Calculated properties

With r2SCAN+D4, we obtain for As3PTe2S3 [P21/m] a magnetic moment of 0.0 Bohr magnetons per atom.

With r2SCAN+U+rVV10, we obtain for TiV2I6 [P-3m1] (remark: the magnetic order is undecided) a magnetic moment of 0.0 Bohr magnetons per atom.

Calculations on K2Zn2W3O12 [P1] with DFT-r2SCAN yield a magnetic moment of 0.0 Bohr magnetons per atom.

With DFT-r2SCAN, we obtain for HP-Bi2O3 [P31c] a magnetic moment of 0.0 Bohr magnetons per atom.

With rev-vdW-DF2, we obtain for CaIF [P4/nmm] a magnetic moment of 0.0 Bohr magnetons per atom.

With r2SCAN+rVV10, we obtain for Na2PtSe2 [Cmc21] a magnetic moment of 0.0 Bohr magnetons per atom.

With r2SCAN+U, we obtain for nickelous oxide [P-3m1] a magnetic moment of 0.0 Bohr magnetons per atom.

With DFT-r2SCAN, we obtain for NaAgI2 [P4/nmm] a magnetic moment of 0.0 Bohr magnetons per atom.

With DFT-PBE, we obtain for Li4TeCl2 [I41/a] a magnetic moment of 0.0 Bohr magnetons per atom.

With r2SCAN+U+rVV10, we obtain for Mn2CrI6 [P21/c] (remark: the magnetic order is undecided) a magnetic moment of 0.0 Bohr magnetons per atom.

Calculations on CsPdGaSe3 [Cmcm] with r2SCAN+rVV10 yield a magnetic moment of 0.0 Bohr magnetons per atom.

With r2SCAN+U, we obtain for BaAl2TiO6 [P1] a magnetic moment of 0.0 Bohr magnetons per atom.

Calculations on Rb3Mn2Br7 [I4/mmm] with DFT-r2SCAN yield a magnetic moment of 0.0 Bohr magnetons per atom.

With DFT-r2SCAN, we obtain for ZrTi2As2 [Pnma] a magnetic moment of 0.0 Bohr magnetons per atom.

Calculations on Cs3YF6 [P21/c] with DFT-r2SCAN yield a magnetic moment of 0.0 Bohr magnetons per atom.

In the lab, FeGe (cubic B20, P213) shows a saturation moment per atom of 0.5 μB. Calculations on hexagonal iron monogermanide [P6/mmm] with DFT-r2SCAN (remark: the magnetic order is undecided) yield a magnetic moment of 0.0 Bohr magnetons per atom.

Calculations on Mg2MnPCl3 [P3m1] with r2SCAN+rVV10 yield a magnetic moment of 0.0 Bohr magnetons per atom.

Calculations on Cs2RbCl3 [Immm] with r2SCAN+rVV10 yield a magnetic moment of 0.0 Bohr magnetons per atom.

With DFT-r2SCAN, we obtain for CsMn4AsN2 [P4/mmm] a magnetic moment of 0.0 Bohr magnetons per atom.

With DFT-r2SCAN, we obtain for Ba2Mn2Sb2O [P63/mmc] a magnetic moment of 0.0 Bohr magnetons per atom.

Calculations on ZrFe6Sn6 [P6/mmm] with DFT-r2SCAN yield a magnetic moment of 0.0 Bohr magnetons per atom.

Calculations on BiHgO2I [P21/m] with r2SCAN+D4 yield a magnetic moment of 0.0 Bohr magnetons per atom.

With r2SCAN+rVV10, we obtain for Rb6CdO4 [P63mc] a magnetic moment of 0.0 Bohr magnetons per atom.

Calculations on MnGeF8 [C2/m] with r2SCAN+U yield a magnetic moment of 0.0 Bohr magnetons per atom.

With DFT-r2SCAN, we obtain for TmBe2Ge2 [I4/mmm] (remark: 4f moments left out) a magnetic moment of 0.0 Bohr magnetons per atom.

With DFT-r2SCAN, we obtain for lithium scandium oxide [I41/amd] a magnetic moment of 0.0 Bohr magnetons per atom.

With r2SCAN+U, we obtain for Mn2VO5 [P-1] a magnetic moment of 1.1 Bohr magnetons per atom.

With DFT-r2SCAN, we obtain for Th4U3Tc3 [P63mc] (remark: the magnetic order is undecided) a magnetic moment of 0.0 Bohr magnetons per atom.

With DFT-PBE, we obtain for MgTi2B6 [P6/mmm] a magnetic moment of 0.0 Bohr magnetons per atom.

With DFT-r2SCAN, we obtain for Mg2ScCr3Se8 [R-3m] a magnetic moment of 0.0 Bohr magnetons per atom.

Calculations on K2TlCl3 [Immm] with r2SCAN+rVV10 yield a magnetic moment of 0.0 Bohr magnetons per atom.

Calculations on chalcopyrite MgSiN2 [I-42d] with DFT-HSE06 yield a magnetic moment of 0.0 Bohr magnetons per atom.